First-principles data

crystal	space group	functional	volume [Å³/atom]	experimental value
HfTi2GeO8	C2	r²SCAN	10	-
La2SrO4	Pnma, #62	r²SCAN	17	-
TmAsS	Pnma, #62	r²SCAN	20	-
GaBaON	Cmce, #64	r²SCAN	17	-
AlSi3C3N	Pmn21, #31	HSE	10	-
Al2GeTe4	R-3m, #166	HSE06+D3	30	-
RuMg2LiH7	P63/mmc, #194	r2SCAN+rVV10	9	volume 9.28 Å³/atom (diffraction)
TiRb2Te5	I4/mcm, #140	r2SCAN+rVV10	37	-
Cu2AgNaO4	P-1, #2	r2SCAN+U	12	-
GaTlO2	C2, #5	r2SCAN+rVV10	15	-
GaBa3N3	Pnma, #62	HSEsol	22	-
NiTiH3	Cmcm, #63	r²SCAN	7	-